Computed values

HfWO4 (space group C2/m, No. 12) | HSE06 | computed band gap E_g: 0.0 eV
Pt3Ni4 (space group C2/m, No. 12), spins ferromagnetic | PBEsol | computed band gap E_g: 0.0 eV
NiAs-type BaO | r²SCAN | computed band gap E_g: 2.8 eV [measured: BaO (rocksalt, Fm-3m): band gap = 4.0 eV]
spinel CdIn2O4, +2.4% biaxial strain in the (001) plane | HSE06@PBE | computed band gap E_g: 2.2 eV
YAg3C (space group Pm-3m, No. 221) | LDA | computed band gap E_g: 0.0 eV
BaSrZr2O6 (space group Amm2), +4.5% biaxial strain in the (001) plane, other dimensions held | HSE06@PBE | computed band gap E_g: 4.8 eV
Ge3Hf3N8 (space group Pm, No. 6) | PBE0@PBE | computed band gap E_g: 3.3 eV
Li2FeO3 (space group Cmc21), -2% biaxial strain in the (100) plane | LDA+U (remark: doubtful: the cells may differ in a second way, such as a distortion that only some of them made, so their differences needn't come from the stated change) | computed band gap E_g: 0.3 eV
SnGeSeTe (space group Pmn2_1, No. 31), +3% biaxial strain in the (010) plane, other dimensions held | PBE0 | computed band gap E_g: 1.6 eV
Na2TeO4 (space group Fddd) | PBE0@PBE | computed band gap E_g: 4.8 eV
Ga2AlN3 (space group P3m1, No. 156) | GW (G0W0 from PBE) | computed band gap E_g: 3.6 eV [measured: Ga2AlN3 (alloy, P63mc): band gap = 4.09 eV (film, photoluminescence peak)]
WTeCrO9 (space group P3m1, No. 156) | PBEsol (remark: doubtful: the gap is so narrow that the bands may be crossed or inverted) | computed band gap E_g: 0.1 eV
MgFBr (space group P63/mmc) | HSE06 | computed band gap E_g: 5.2 eV
Ni2STe (space group R3m, No. 160) | LDA | computed band gap E_g: 0.0 eV
Zn2GeSiN4 (space group Pc), +0.5% biaxial strain in the (100) plane | PBE | computed band gap E_g: 2.5 eV
In3GaAl2Sb6 (space group Cm, No. 8), +0.8% biaxial strain in the (100) plane | HSE06@PBE | computed band gap E_g: 0.6 eV